Computed values

Crystal & Space group & Case & Functional & Result & experimental value \\
\hline
B5P2AsBi2 & No. 5 & - & PBE0 & calculated smallest direct gap 2.837 eV & - \\
barium titanium niobium oxide BaTiNb2O8 & No. 164 & - & r²SCAN+rVV10 & calculated smallest direct gap 3.393 eV & - \\
LaH2I & R-3m & +3% shear strain between [11-20] and [1-100] & HISS & calculated smallest direct gap 3.739 eV & - \\
cesium zinc antimonide CsZnSb & No. 187 & - & SCAN0 & calculated smallest direct gap 1.858 eV & - \\
cesium strontium arsenide CsSrAs & No. 129 & - & LDA & calculated smallest direct gap 1.130 eV & - \\
Lu2O3 & C2/m & - & r²SCAN & calculated smallest direct gap 4.376 eV & Lu2O3 (Ia-3): band gap 5.79 eV (optical spectra) \\
Pt2Ge2TeS & No. 4 & - & LDA & calculated smallest direct gap 0.766 eV & - \\
gallium telluride GaTe & No. 42 & - & HSE06+D3(BJ) & calculated smallest direct gap 1.507 eV & GaTe (P63/mmc): smallest direct gap 1.45 eV (film, optical transmission) \\
Bi2O2Se & No. 139 & +1% biaxial strain in the (100) plane & HISS & calculated smallest direct gap 2.455 eV; strain-induced change in total energy 1.802 meV per atom; ⟨σ_∥⟩ (tension positive) 1.577 GPa & - \\
ordered In0.8Ga0.2As & No. 82 & - & HSEsol & calculated smallest direct gap 0.401 eV & In0.8Ga0.2As (alloy, zinc blende, F-43m): band gap 0.51 eV (film, 300 K, photoluminescence) \\
strontium lanthanum tin oxide SrLa2SnO6 & No. 148 & -4.5% uniaxial strain along [11-20] & DD-RSH-CAM & calculated smallest direct gap 7.216 eV & - \\
Mg2Cd3Se5 & R-3m & +1.8% shear strain between [1-100] and [11-20] & r²SCAN+D4 & calculated smallest direct gap 1.127 eV & - \\
Pt2SeS & Fmmm & -0.75% uniaxial strain along [100] & LDA & calculated smallest direct gap 0.183 eV & - \\
ordered Mg0.5Zn0.5O & No. 123 & at 15 GPa & DD-r²SCANH & calculated smallest direct gap 6.605 eV & Mg0.5Zn0.5O (alloy, P63mc): band gap 4.5 eV (film) \\
Zn3SbI3 & No. 6 & - & LDA & calculated smallest direct gap 0.857 eV & - \\
potassium bromide KBr2 & No. 12 & - & HSE06 & calculated smallest direct gap 3.434 eV & - \\
SrCO3 & R3m & -1.5% biaxial strain in the (11-20) plane & r²SCAN & calculated smallest direct gap 5.350 eV & - \\
Sc2AlN3 & Immm & +1.2% uniaxial strain along [010] & HSE06 & calculated smallest direct gap 2.909 eV; strain-induced change in total energy 1.319 meV per atom; σ (uniaxial, tension positive) 3.469 GPa & - \\
Hg2Zn3S2Te3 & No. 160 & +1.5% shear strain between [1-100] and [11-20] & HSE06 & calculated smallest direct gap 0.184 eV; strain-induced change in total energy 0.508 meV per atom; shear stress component 0.368 GPa & - \\
NaCaCO3F & No. 187 & - & GW (G0W0 from r²SCAN) & calculated smallest direct gap 6.898 eV & - \\
ordered AlP0.5As0.5 & No. 115 & - & TASK & calculated smallest direct gap 2.370 eV & - \\
magnesium zinc nitride Mg2ZnN2 & No. 139 & +1% uniaxial strain along [100] & PBE0-1/3 & calculated smallest direct gap 2.689 eV & - \\
Cs2SiS3 & C2/m & - & r²SCAN+D4 & calculated smallest direct gap 3.436 eV & - \\
silver lanthanum yttrium selenide Ag2LaYSe4 & No. 10 & - & r²SCAN0 & calculated smallest direct gap 3.774 eV & - \\